First-principles data

| formula | space group | case | method | cell volume per atom [A^3/atom] | measured |
|---|---|---|---|---|---|
| Ti3MoN4 | R-3m | - | MACE-MPA-0 (machine-learned potential) | 9.8 | - |
| manganese(II) niobate | P4$_{2}$/mnm | - | r²SCAN+rVV10 | 11.6 | MnNb2O6 (Pbcn): volume = 11.73 Å³/atom (diffraction) |
| Ga$_{4}$Al$_{2}$PSb$_{5}$ | P3m1 | +1.5% uniaxial strain parallel to [1$\bar{1}$00] | r2SCAN | 27.7 | - |
| rock-salt yttrium monoselenide | Fm$\bar{3}$m | +1.6% uniaxial strain parallel to [001] | SevenNet-l3i5 (machine-learned potential) | 24.5 | unstrained YSe (Fm-3m): volume = 23.76 Å³/atom (diffraction) |
| Mg$_{2}$Zn$_{3}$S$_{2}$Se$_{3}$ | Imm2 | - | r2SCAN | 22.7 | - |
| Li$_{3}$CuF$_{6}$ | R3 | - | PBEsol | 9.6 | - |
| SrSn$_{2}$Sb$_{2}$ | R$\bar{3}$m | - | rev-vdW-DF2 | 32.6 | - |
| Sr$_{2}$Ni$_{2}$As$_{2}$N | C2/m | +2% uniaxial strain parallel to [001] | r2SCAN | 19.1 | - |
| C$_{16}$H$_{8}$N$_{2}$ | P$\bar{1}$ | at 3 gigapascals | rVV10 | 8.9 | C16H8N2 (P-1) at ambient pressure: volume = 10.38 Å³/atom (103 K, diffraction) |
| CoPdAu2In | P3m1 | -2% uniaxial strain along [0001] | PBEsol | 17.4 | - |
| HfIrPd | Cmcm | - | HSE06 | 16.8 | - |
| AgAsF$_{4}$ | P4/mmm | - | PBEsol | 13.0 | - |
| YPb$_{2}$TaO$_{6}$ | I4/m | at 6 gigapascals | PBEsol | 13.6 | - |
| MgPb$_{3}$S$_{4}$ | R$\bar{3}$m | - | r2SCAN | 24.3 | - |
| CrPd6Zn | P4/mmm | spins parallel | AM05 | 14.0 | - |
| MnCo | Pm$\bar{3}$m | +4.5% uniaxial strain parallel to [001] | MS1 | 11.5 | - |
| CuPt-ordered Ga2PAs | R3m | at 0.5 GPa | PBEsol | 21.2 | - |
| TiPd$_{3}$ | Pmmn | +3% biaxial strain parallel to (001) | PBEsol | 15.0 | unstrained TiPd3 (Pm-3m): volume = 13.94 Å³/atom (diffraction) |
| Rh5NiAl6 | Cmmm | - | HSE06 | 12.9 | - |
| NbAg$_{3}$ | P4/nmm | -0.5% uniaxial strain parallel to [001] | PBEsol | 16.8 | - |
| ZrTi$_{2}$PtSi$_{4}$ | Pm | +0.8% biaxial strain parallel to (001) | r2SCAN | 16.2 | - |
| Pt$_{3}$Ir$_{2}$PdNi$_{6}$ | Pmm2 | - | PET-OMat-S (machine-learned potential) | 13.1 | - |
| iodine(V) fluoride | Cmc2$_{1}$ | at 1 gigapascals | HSE06+D3 | 15.7 | IF5 (C2/c) at ambient pressure: volume = 15.91 Å³/atom (diffraction) |
| CS2 | P42/mnm | at 1.5 GPa | optB88-vdW | 22.8 | - |
| perfluoromethane | Cmc2$_{1}$ | at 3 gigapascals | r²SCAN+D3(BJ) | 10.4 | CF4 (C2/c) at ambient pressure: volume = 13.28 Å³/atom (diffraction) |
| Sc6ZrTi | Pmm2 | - | r2SCAN | 23.6 | - |
| CsRbK2Pt2Te4 | C2 | +1% biaxial strain in the (010) plane | r2SCAN | 35.7 | - |
| Zr3NbTi2Ge4 | Amm2 | -0.8% biaxial strain in the (100) plane | r2SCAN | 17.7 | - |
| Ba$_{2}$SrPbS$_{4}$ | P2/m | - | LDA | 28.4 | - |
| LiNbO3-type magnesium titanium trioxide | R3c | +2.25% uniaxial strain parallel to [1$\bar{1}$00] | SevenNet-0 (machine-learned potential) | 10.6 | unstrained MgTiO3 (R-3): volume = 10.26 Å³/atom (diffraction) |
| Co$_{6}$N | P$\bar{3}$1m | - | MACE-MPA-0 (machine-learned potential) | 10.1 | - |
| Ba$_{2}$HfO$_{4}$ | I4/mmm | - | PBEsol | 16.3 | - |